First-principles data

Task: estimate the HSE06 result for orthorhombic MgIrRuFeC in Pmmm (remark: not the ground state).
Answer: volume per atom 12.9 Å^3/atom

Task: estimate the r²SCAN+rVV10 result for NiS2F2 in C2/m.
Answer: volume per atom 15.2 Å^3/atom

Task: estimate the rMS-RPBEl result for tetragonal MnCoIn in I4mm.
Answer: volume per atom 15.1 Å^3/atom

Q: What does r2SCAN give for rhombohedral AlSb in R-3m (external pressure of 4 GPa)?
A: The volume per atom is 21.3 Å^3/atom.
Experiment gives AlSb (F-43m) at ambient pressure a volume of 28.86 Å³/atom (diffraction).

Q: What does PBEsol give for Pd9AgBi2 in P4/mmm (at 8 GPa)?
A: The volume per atom is 15.5 Å^3/atom.

Q: What does HSE06 give for monoclinic Pb3CdSSe3 in Cm?
A: The volume per atom is 27.1 Å^3/atom.

Q: What does r2SCAN give for Nb4W5 in C2/m?
A: The volume per atom is 16.7 Å^3/atom.

Task: estimate the PBEsol result for Ta5Al2C3 in R-3m.
Answer: volume per atom 13.5 Å^3/atom

Q: What does r2SCAN give for Au7Ag2 in P-31m?
A: The volume per atom is 17.4 Å^3/atom.

Q: What does PBEsol+U give for trigonal BeZn2SeTe2 in P3m1?
A: The volume per atom is 24.2 Å^3/atom.

Q: What does GFN1-xTB (tight binding) give for cubic Rh7Si in Fm-3m?
A: The volume per atom is 14.1 Å^3/atom.

Q: What does LDA give for monoclinic RuAu2O2F4 in C2/m?
A: The volume per atom is 14.9 Å^3/atom.

Q: What does r2SCAN give for trigonal Ni2Ag2In5Bi in P3m1 (external pressure of 0.5 GPa)?
A: The volume per atom is 21.0 Å^3/atom.

Q: What does MACE-MPA-0 (machine-learned potential) give for rhombohedral Nb2TiZr2N5 in R3m?
A: The volume per atom is 11.2 Å^3/atom.

Task: estimate the PBEsol result for 1:2 ordered perovskite Ba3MgTa2O9.
Answer: volume per atom 13.5 Å^3/atom
In experiments on it, the volume is 13.65 Å³/atom (diffraction).

Q: What does PBEsol give for tetragonal Na2UO4 in I4/mmm?
A: The volume per atom is 15.6 Å^3/atom.
In experiments on Na2UO4 (Pccn), the volume is 14.49 Å³/atom (diffraction).